DFT results

We ran PET-OMat-S (machine-learned potential) on Ag3Ir2Co5 (No. 156) and found that its V/N is 13.8 A^3/atom.
When LaY2In3Se6 (No. 15) is calculated with HSE06, the V/N is 29.7 A^3/atom.
When Hf2Sn3S4Se6 (No. 156) (-1.5% equibiaxial strain in (0001)) is calculated with r2SCAN+D3(BJ), the V/N is 24.1 A^3/atom.
When AuIn2 (No. 62) (-1% equibiaxial strain in (001)) is calculated with r2SCAN, the V/N is 22.3 A^3/atom. Experiment gives unstrained AuIn2 (Fm-3m) a volume of 22.91 Å³/atom (diffraction).
We ran HSE06 on CoCuSn (No. 107) (at a pressure of 8 GPa) (remark: doubtful) and found that its V/N is 15.0 A^3/atom.
When AuCuBr6 (No. 148) is calculated with GAM, the V/N is 30.1 A^3/atom.
We ran PBEsol on Hf2Pt3Cu3 (No. 47) (at a pressure of 3 GPa) and found that its V/N is 14.8 A^3/atom.
When C3H9ClSn (No. 11) is calculated with PET-MAD-S 1.6+D3(BJ) (machine-learned potential), the V/N is 11.8 A^3/atom.